First-principles data

Crystal & Space group & Case & experimental value & Functional & Remark & Result \\
\hline
PdAuAg$_2$ & No. 25 & -3% (001) biaxial strain & - & DFT (PBEsol) & doubtful: the k-mesh, or the interpolation on it, may be too coarse & density of states N(E) averaged over approximately E$_F$ ± 0.2 eV 0.297 states/eV per atom; Fermi-surface average of v$_F$ 9.379 10⁵ m/s \\
W3Mo2N5 & Cm & +1% biaxial strain in the (100) plane, other dimensions held & - & WC & - & density of states N(E) averaged over approximately E$_F$ ± 0.2 eV 0.518 states/eV per atom \\
HfCrC$_2$ & No. 123 & - & - & WC & not the ground state & density of states N(E) averaged over approximately E$_F$ ± 0.2 eV 0.540 states/eV per atom; Fermi-surface average of v$_F$ 3.057 10⁵ m/s; spin polarization near E$_F$ 60.48 %; maximum atom-resolved spin moment 1.720 μB \\
Ru2PtCuAl & I4mm & - & - & DFT (PBE) & - & density of states N(E) averaged over approximately E$_F$ ± 0.2 eV 1.082 states/eV per atom \\
Ti$_2$CrN$_3$ & No. 164 & - & - & DFT-LDA & - & density of states N(E) averaged over approximately E$_F$ ± 0.2 eV 0.487 states/eV per atom; spin polarization near E$_F$ 17.30 %; maximum atom-resolved spin moment 2.175 μB \\
SnSi4CGe4 & Cm & +0.8% biaxial strain in the (001) plane & - & GFN1-xTB (tight binding) & - & density of states N(E) averaged over approximately E$_F$ ± 0.2 eV 0.085 states/eV per atom \\
LaCrGe3 & P63/mmc & -1.5% biaxial strain in the (11-20) plane & unstrained LaCrGe3 (hexagonal BaNiO3-type, P63/mmc): ordered moment 1.22 μB (for Cr, neutron diffraction) & DFT (PBE) & - & density of states N(E) averaged over approximately E$_F$ ± 0.2 eV 0.355 states/eV per atom; spin polarization near E$_F$ -54.59 %; maximum atom-resolved spin moment 1.396 μB; strain energy per atom 5.832 meV per atom; ⟨σ$_∥$⟩ (tension positive) -3.194 GPa \\
WMoN$_2$ & No. 164 & uniaxial strain ε = +0.5% along [0001] & - & rSCAN & - & density of states N(E) averaged over approximately E$_F$ ± 0.2 eV 0.425 states/eV per atom; Fermi-surface average of v$_F$ 7.577 10⁵ m/s \\
SrRh2 & Fd-3m & - & - & PBEsol+SOC & - & density of states N(E) averaged over approximately E$_F$ ± 0.2 eV 1.132 states/eV per atom \\
Hf4ZrC2N3 & Imm2 & +3% biaxial strain in the (001) plane, other dimensions held & - & RPBE & - & density of states N(E) averaged over approximately E$_F$ ± 0.2 eV 0.250 states/eV per atom \\
Cr2VWMn4 & R-3m & +0.75% biaxial strain in the (0001) plane & - & LDA+SOC & - & density of states N(E) averaged over approximately E$_F$ ± 0.2 eV 1.388 states/eV per atom \\
NiMo & No. 10 & in the unit cell of NiFe & - & WC & - & density of states N(E) averaged over approximately E$_F$ ± 0.2 eV 0.696 states/eV per atom \\
Bi2Te3-type indium(III) telluride & - & +2.4% (0001) biaxial strain & - & PBE+D2 & - & density of states N(E) averaged over approximately E$_F$ ± 0.2 eV 0.291 states/eV per atom \\
TaW & No. 65 & uniaxial strain ε = -1.5% along [100] & - & DFT (PBEsol) & - & density of states N(E) averaged over approximately E$_F$ ± 0.2 eV 0.689 states/eV per atom; Fermi-surface average of v$_F$ 6.853 10⁵ m/s; strain energy per atom 3.025 meV per atom; uniaxial tensile stress (negative in compression) -4.232 GPa \\
Pt$_2$CuAl & No. 123 & uniaxial strain ∥ [001]: +3.6%, transverse dimensions constant & - & r2SCAN+rVV10 & - & density of states N(E) averaged over approximately E$_F$ ± 0.2 eV 0.220 states/eV per atom \\
CoNi2Si6 & P-3m1 & -4.5% biaxial strain in the (0001) plane, other dimensions held & - & DFT (PBE) & - & density of states N(E) averaged over approximately E$_F$ ± 0.2 eV 0.130 states/eV per atom; strain energy per atom 72.92 meV per atom; ⟨σ$_∥$⟩ (tension positive) -22.71 GPa \\
WTi$_3$Si$_4$ & No. 25 & - & - & DFT (PBEsol) & - & density of states N(E) averaged over approximately E$_F$ ± 0.2 eV 0.486 states/eV per atom \\
AuNi2Sn & Fm-3m & - & - & revPBE & - & density of states N(E) averaged over approximately E$_F$ ± 0.2 eV 0.599 states/eV per atom; Fermi-surface average of v$_F$ 5.947 10⁵ m/s \\
AlMoCo$_6$ & No. 187 & - & - & revPBE & - & density of states N(E) averaged over approximately E$_F$ ± 0.2 eV 1.129 states/eV per atom; spin polarization near E$_F$ -65.96 %; maximum atom-resolved spin moment 1.059 μB \\
AuSn$_3$ & No. 139 & - & - & PW91 & - & density of states N(E) averaged over approximately E$_F$ ± 0.2 eV 0.458 states/eV per atom \\
La$_2$BiAlO$_6$ & No. 123 & - & - & DFT (PBE) & doubtful & density of states N(E) averaged over approximately E$_F$ ± 0.2 eV 0.339 states/eV per atom \\
Mo$_2$NbCN$_2$ & No. 6 & -3.6% (001) biaxial strain, out-of-plane dimension fixed & - & DFT (PBE) & - & density of states N(E) averaged over approximately E$_F$ ± 0.2 eV 0.373 states/eV per atom \\
Pb$_2$AuTaO$_6$ & No. 225 & - & - & DFT (r2SCAN) & - & density of states N(E) averaged over approximately E$_F$ ± 0.2 eV 0.259 states/eV per atom \\
TiTaW$_6$ & No. 47 & - & - & DFT (PBEsol) & - & density of states N(E) averaged over approximately E$_F$ ± 0.2 eV 0.492 states/eV per atom \\
eta2-AlCu & - & +3% (001) biaxial strain & - & WC & - & density of states N(E) averaged over approximately E$_F$ ± 0.2 eV 0.214 states/eV per atom \\
A15 trivanadium silicide & No. 223 & - & - & DFT-LDA & doubtful & density of states N(E) averaged over approximately E$_F$ ± 0.2 eV 1.531 states/eV per atom \\
WTaSTe3 & P3m1 & at 4 GPa & - & r2SCAN+rVV10 & - & density of states N(E) averaged over approximately E$_F$ ± 0.2 eV 0.796 states/eV per atom \\
Sr2RuSnO6 & P4/mmm & - & - & r2SCAN+rVV10 & - & density of states N(E) averaged over approximately E$_F$ ± 0.2 eV 0.189 states/eV per atom; spin polarization near E$_F$ -91.74 %; maximum atom-resolved spin moment 1.460 μB \\
CoCuTe3 & C2/m & -2% biaxial strain in the (001) plane & - & rev-vdW-DF2 & - & density of states N(E) averaged over approximately E$_F$ ± 0.2 eV 0.757 states/eV per atom; spin polarization near E$_F$ -18.28 %; maximum atom-resolved spin moment 0.456 μB; strain energy per atom 6.736 meV per atom; ⟨σ$_∥$⟩ (tension positive) -2.538 GPa \\
CaPd$_5$ & No. 191 & - & - & DFT (PBEsol) & - & density of states N(E) averaged over approximately E$_F$ ± 0.2 eV 0.871 states/eV per atom \\
TaNbW$_2$Mo$_2$ & No. 38 & -0.8% (100) biaxial strain & - & DFT (PBE) & - & density of states N(E) averaged over approximately E$_F$ ± 0.2 eV 0.470 states/eV per atom \\
Ni$_3$Cu$_3$Sn$_2$ & No. 6 & - & - & DFT (r2SCAN) & - & density of states N(E) averaged over approximately E$_F$ ± 0.2 eV 0.467 states/eV per atom \\